DFT results

Compound & Symmetry & System & Functional & Remark & Result & measured \\
\hline
TiNbSi2 & Pmmm & +1.5% uniaxial strain along [010] & DFT (LDA) & - & d_max from Nb to its first coordination shell 2.908 angstrom; mean lateral strain ε_lat -0.681 % & - \\
SeTeW & - & atomically thin sheet, +2.4% in-plane biaxial strain & DFT-r2SCAN & - & lowest optical-branch frequency at the BZ center (negative for an imaginary mode) 138.2 1/cm & - \\
NbO6Zr2 & Immm & - & DFT-PBE & doubtful: it includes the strain energy of another functional's geometry & enthalpy of formation -3.00 eV/atom & - \\
AlGaInP3 & P3m1 & - & TASK & - & electron effective mass m* 0.19 mₑ & - \\
aluminum niobate & P-4m2 & - & DFT-r2SCAN & - & calculated E_g^dir 2.559 eV & - \\
AsGa2In2P3 & Pmm2 & uniaxial strain ε = +1% along [100] & DFT-PBEsol & - & average volume per atom 23.4 Å3/atom & - \\
SiSn3 & P-4m2 & - & DFT (LDA) & - & average volume per atom 29.7 Å3/atom & - \\
CGe4HfSi4 & R3m & - & CHGNet 0.3.0 (machine-learned potential) & doubtful: it relaxed to a cell whose proportions differ from the given one's by over 8% & average volume per atom 18.5 Å3/atom & - \\
sulvanite copper niobium sulfide & - & uniaxial strain ε = -1% along [001] & DFT-PBEsol & without LO-TO splitting & top zone-centre optical mode 432 1/cm & unstrained Cu3NbS4 (P-43m): highest zone-centre phonon = 440 cm⁻¹ (infrared reflectivity) \\
magnesium oxide & - & uniaxial strain ε = -2.4% along [111] & PBE+D3(BJ) & - & elastic strain energy 5.900 meV/atom; stress along the uniaxial loading direction (positive for tension) -8.162 GPa & - \\
N5Nb2VZr2 & R3m & - & PET-OMAD-S (machine-learned potential) & - & B_0 259 GPa & - \\
Al3AsP2 & P3m1 & (10-10) plane strained biaxially by +0.75% & DFT-PBEsol & - & average volume per atom 21.5 Å3/atom & - \\
silica & Ama2 & (100) plane strained biaxially by +1% & MACE-MPA-0 (machine-learned potential) & - & average volume per atom 16.2 Å3/atom & unstrained SiO2 (P3121): volume = 12.58 Å³/atom (diffraction) \\
NiAs-type titanium monosulfide & - & - & MS2 & doubtful: it includes the strain energy of another functional's geometry & enthalpy of formation -1.50 eV/atom & formation enthalpy = -65 kcal/mol (298 K) \\
anatase TiO2 & I41/amd & - & DFT-PBE & - & lowest optical-branch frequency at the BZ center (negative for an imaginary mode) 115.7 1/cm & - \\
Mn2AuZn & P4/mmm & - & DFT-PBE & doubtful: it includes the strain energy of another functional's geometry & enthalpy of formation 0.05 eV/atom & - \\